Lu<sub>2</sub>WO<sub>6</sub> (space group P4<sub>2</sub>/mnm) | PBE | crystallographic density D<sub>x</sub> 8.76 g/cc | energy above the convex hull of competing phases 50 meV atom⁻¹ | cohesion energy 6.89 eV/atom
KBeMnF<sub>6</sub> (space group C2/c) | HSE06 | magnetic moment 0.00 Bohr magnetons per atom
CsReCl<sub>4</sub> (space group C2/c) | r²SCAN+rVV10 | cell volume per atom 28.3 Å3/atom
Sc<sub>2</sub>Al<sub>7</sub> (space group C2/m) | PBE | magnetic moment 0.00 Bohr magnetons per atom
NHCl (space group Cm) | r²SCAN+rVV10 | cell volume per atom 17.2 Å3/atom
CaMnF<sub>5</sub> (space group C2/c) | r²SCAN+U | magnetic moment 0.00 Bohr magnetons per atom
LiFe<sub>2</sub>WO<sub>6</sub> (space group Fdd2) | r²SCAN+U | heat of formation -1.88 eV/atom
Pb2CuO2Cl2 (space group I4/mmm) | r²SCAN+rVV10 | highest magnetic moment on any atom 0.53 μ_B | magnetic polarization J 0.00 T | magnetic energy difference ΔE = E<sub>other</sub> − E<sub>FM</sub> (lowest-energy other order) -105 meV per magnetic atom
TiCuGe (space group P63mc) | r2SCAN | shear modulus G 79 GPa | modulus of elasticity 199 GPa
OsO<sub>2</sub> (space group I4/m) | r2SCAN | cell volume per atom 11.4 Å3/atom [measured: OsO2 (P42/mnm): volume = 10.75 Å³/atom (diffraction)]
FeWN<sub>2</sub> (space group P6<sub>3</sub>/mmc) | r²SCAN+rVV10 | highest magnetic moment on any atom 3.41 μ_B | magnetic polarization J 1.20 T | absolute value of the spin polarization at E<sub>F</sub> 100 % | magnetic energy difference ΔE = E<sub>other</sub> − E<sub>FM</sub> (lowest-energy other order) 18 meV per magnetic atom
Ca<sub>2</sub>VCo<sub>2</sub>Ge<sub>5</sub> (space group Ibam), no spin | r2SCAN | crystallographic density D<sub>x</sub> 6.08 g/cc | cohesion energy 4.14 eV/atom | density of states at the Fermi level 0.44 per eV per atom
Bi<sub>2</sub>PtO<sub>2</sub>S<sub>2</sub> (space group Immm) | HSE06 | magnetic moment 0.00 Bohr magnetons per atom
zincblende AlP (space group F-43m) | r2SCAN | crystallographic density D<sub>x</sub> 2.34 g/cc | energy above the convex hull of competing phases -587 meV atom⁻¹ | cohesion energy 4.23 eV/atom [measured: density = 2.401 g/cm³ (zincblende), cohesive energy = 4.21 eV per atom (zincblende)]
TmPt<sub>2</sub>Si<sub>2</sub> (space group P4/nmm) | PBE | compression modulus 158 GPa
AgTaS<sub>3</sub> (space group Cmcm) | r2SCAN | crystallographic density D<sub>x</sub> 6.86 g/cc | energy above the convex hull of competing phases 0 meV atom⁻¹ | cohesion energy 4.74 eV/atom | density of states at the Fermi level 0.01 per eV per atom [measured: AgTaS3 (phase not stated): density = 6.82 g/cm³ (orthorhombic, layered)]